Computed values

A (010) film of WGeSi (about 8 Å thick ({001} on the underlying tetragonal axes), with Ta for the outermost Ge) was studied in GGA-PBE, where its WF equals 3.52 eV.
A nanosheet of Pt₃Se₄Te₂ (space group P3m1) (number of layers: 1) was studied in r²SCAN (remark: doubtful), where its WF equals 4.86 eV.
The (100) surface of LuNi₂B₂C (lutetium nickel borocarbide) (space group I4/mmm) (t_film = 6.9 Å) was studied in GGA-PBEsol, where its WF equals 4.35 eV.
The (100) surface of CaBe₂Ge₂ (space group P4/nmm) (t_film = 5.9 Å) was studied in RPBE+D3, where its WF equals 4.04 eV.
When Sn (β (white), I41/amd) is measured, the work function is 4.42 eV (photoelectric). Within GGA-PBE, the (101) surface of white tin (tin) (t_film = 22.7 Å) is found to have a WF of 4.05 eV.
Experiment gives C (P63/mmc) a work function of 4.8 eV (film, 7 layers, Kelvin probe force microscopy in ultra-high vacuum). Within LDA, a nanosheet of graphite (carbon) (space group P6₃/mmc) (4L) is found to have a WF of 4.54 eV.
Within GGA-PBEsol, a neutral Se-on-S antisite in a sheet of TiSSe (36-atom cell) is found to have a WF of 5.45 eV.
Within r²SCAN, the (001) surface of CoPdSi₂ (space group P2₁) (t_film = 13.8 Å) is found to have a WF of 4.91 eV.
Experiment gives TaSe2 (P63/mmc) a work function of 5.5 eV (film, 4 layers, in-situ ultraviolet photoemission). A nanosheet of 1T-tantalum diselenide (4L) was studied in PBE+D3(BJ), where its WF equals 4.74 eV.
Experiment gives NiSi (Pnma) a work function of 4.82 eV. The (001) surface of MnP-type NiSi (space group Pnma) (8.4 Å film) was studied in GGA-PBEsol, where its WF equals 4.58 eV.
As measured, NiSi2 (Fm-3m) has a work function of 5.03 eV. Within r²SCAN, the (111) surface of fluorite-type nickel disilicide (t_film = 15.7 Å) is found to have a WF of 4.70 eV.
Within r²SCAN, the (001) surface of CoFe (space group Imma) (t_film = 15.9 Å) is found to have a WF of 4.91 eV.